DFT results

tetradymite-type Sb2SeTe2 [R-3m], +2.4% uniaxial strain along [0001] by PET-MAD-S 1.6+D3(BJ) (machine-learned potential) => volume 32 Å³ per atom [observed: unstrained Sb2SeTe2 (R-3m): volume 30.32 Å³/atom (302 K, diffraction)]
PtPdTe4 [C2/m] by DFT (PBEsol) => volume 24 Å³ per atom
WSTe [P-6m2] by PBE+D3(BJ) => volume 21 Å³ per atom
Li2Al2SiGe3O12 [P1] by MACE-MPA-0 (machine-learned potential) => volume 11 Å³ per atom